How well do first-principles methods describe La2Ni3Si2 (P21/c)?

Volume. Calculations give 18.55 Å³/atom with r²SCAN and 18.61 Å³/atom with GGA-PBE. Measurements give 18.65 Å³/atom (293 K, diffraction).